At the r2SCAN meta-GGA level, a substitutional W dopant in fcc Co (1-in-27 replacement) shows a density of states within about 0.4 eV of the Fermi energy of 0.776 states/eV per atom, a spin polarization near the Fermi level of -58.70 % and a maximum local spin moment of 1.963 μ_B.

At the HSE06+D3(BJ) level, As at the Se position (site 4 of 4) in hexagonal NbMo2VSe8 [P-6m2] (1-in-24 replacement) shows a maximum local spin moment of 1.202 μ_B.

According to r2SCAN meta-GGA, the neutral Cl vacancy in a sheet of LaH2Cl (calculated in a cell of 72 atoms) (remark: doubtful) has a VBM depth below vacuum of 4.46 eV.

At the r2SCAN meta-GGA level, orthorhombic Pd3B [Pnma] shows a unit-cell edge length a of 5.477 angstrom, a b-axis lattice constant of 7.645 angstrom and a length of lattice vector c of 4.856 angstrom. Experimentally, it has a = 5.464, b = 7.563, c = 4.851 Å (polycrystal, 293 K, Guinier powder X-ray diffraction, on the paper's own axes).

At the r²SCAN+rVV10 level, Cl substituting for As in NiAs-type AlAs [P63/mmc] (1 in 18) shows a density of states within about 0.4 eV of the Fermi energy of 0.124 states/eV per atom.

At the r2SCAN meta-GGA level, hexagonal ZnRbP(11-20) surface [P-6m2] (slab thickness = 12.2 Å) shows a calculated min. direct gap of 1.653 eV.

At the r2SCAN meta-GGA level, the neutral O vacancy (site 2 of 3) in monoclinic Fe2Cs4O5 [C2/c] (calculated in a cell of 44 atoms) (remark: not the ground state) shows a net spin magnetic moment per cell of 38 μ_B and a maximum local spin moment of 3.729 μ_B.

At the r2SCAN meta-GGA level, orthorhombic Co12Mn2MoV [Imm2] (remark: doubtful: two programs disagree under PBEsol) shows a magnetization M of 1.32 μ_B/atom.

At the HSE06+BSE level, orthorhombic AlYO3 shows a 589 nm refractive index with excitonic contributions included of 2.030. In the lab, it shows a refractive index of 1.95 (298 K, Ce-activated).

At the DFT (PBEsol) level, V substituting for Sc in Sc2C [P-3m1] (1 in 18) shows a density of states within about 0.4 eV of the Fermi energy of 0.883 states/eV per atom.

According to DFT (PBEsol), the (101) surface of V5Mo4Rh [P4/mmm] (8.9 Å film) has a density of states within about 0.2 eV of the Fermi energy of 1.025 states/eV per atom.

At the r2SCAN meta-GGA level, trigonal Ta2BaO6(11-20) surface [P-31m] (slab thickness = 10.7 Å) shows a calculated Eg of 4.53 eV. Experiment gives bulk Ta2BaO6 (orthorhombic) a band gap of 4.1 eV.

At the HSE06 hybrid DFT level, In substituting for Sb in Hf2Ti2BiSb [I4mm] (1 in 5) (remark: doubtful: it includes the strain energy of another functional's geometry) shows an energy of substitution of 1.44 eV.

According to DFT (PBEsol), hexagonal AlCuZr(10-10) surface [P-62m] (slab thickness = 17.0 Å) has an electron work function of 3.64 eV.

At the DFT (PBEsol) level, a neutral Al vacancy (site 1 of 3) in Co4PtAl5 [P4/mmm] (40-atom cell) shows a density of states within about 0.4 eV of the Fermi energy of 0.489 states/eV per atom.

According to HISS, tetragonal Sr4Ba5 [I4/mmm] has a density of states within about 0.2 eV of the Fermi energy of 1.177 states/eV per atom.

According to r2SCAN meta-GGA, monoclinic BiCaO2Cl(010) surface [P21/m] (slab thickness = 10.2 Å) has a calculated min. direct gap of 3.548 eV.

At the PET-OMAD-S (machine-learned potential) level, hexagonal GaNb4C2P [P-6m2] shows a formation enthalpy of -0.74 eV atom⁻¹.

According to optB88-vdW, tetragonal Cu4Zr3Sc(110) surface [P4/mmm] (slab thickness = 11.3 Å) (remark: doubtful: it includes the strain energy of another functional's geometry) has a surface energy γ of 1.67 J m-2.

According to DFT (PBEsol), delafossite CuScO2 [R-3m] has a volume per atom of 12.5 Å³/atom. Measurements on it find a volume of 12.75 Å³/atom (diffraction).

According to DFT (PBEsol), orthorhombic In8Au3Pd2(100) surface [Cmmm] (slab thickness = 9.2 Å) has a surface energy γ of 0.66 J m-2.

At the r²SCAN+SOC level, tetragonal AgAuBaGe2(100) surface [I-4m2] (slab thickness = 4.6 Å) shows a density of states within about 0.2 eV of the Fermi energy of 0.608 states/eV per atom.

According to HSE06 hybrid DFT, Pt at the Ru position in modified-fluorite RuO2 (1-in-8 replacement) has a density of states within about 0.4 eV of the Fermi energy of 0.249 states/eV per atom.

According to DFT (PBEsol), Mn at the Co position (site 2 of 3) in tetragonal Pt6Co5Fe [P4/mmm] (doped with 20% manganese) has a unit-cell edge length a of 2.680 angstrom, a length of lattice vector c of 22.11 angstrom, an average distance from the dopant site to its 12 nearest neighbors of 2.691 angstrom and a volumetric strain based on volume per atom of 1.640 %.